DFT results

Formula & Symmetry & System & Theory & Largest on-site spin moment [μ_B] & experiment \\
\hline
MnSO$_4$ (manganese sulfate) & F-43m, no. 216 & at 1.5 GPa & r²SCAN & 4.527 & MnSO4 (Cmcm) at ambient pressure: ordered moment = 4.8 μB (for Mn, 4.2 K, neutron powder diffraction) \\